Simulation summary

DFT (r2SCAN) predicts that NiAl2 in Immm (-1.6% biaxial strain in the (001) plane) (remark: without LO-TO splitting) has a highest phonon wavenumber at q = 0 (without LO–TO splitting) of 447 cm^-1.
DFT (LDA) predicts that ordered Hf0.375Ti0.625N in P4mm (remark: doubtful: it includes the strain energy of another functional's geometry) has an energy relative to the Pmmm ordering of -3.322 meV/atom.
DFT (LDA) predicts that tetragonal SiS2 in I-42d (+1.5% biaxial strain in the (001) plane, other dimensions held) (remark: without LO-TO splitting) has a highest phonon wavenumber at q = 0 (without LO–TO splitting) of 540 cm^-1. In experiments on unstrained SiS2 (bulk chain structure of edge-sharing tetrahedra, Ibam), the highest zone-centre phonon is 630 cm⁻¹ (Raman).
DFT (PBEsol) gives BaSiO3 in Amm2 (+2% biaxial strain in the (001) plane) a longest O–neighbour distance in the first coordination sphere of 1.782 Å and an out-of-plane strain ε⊥ for the (001) orientation of -1.214 %.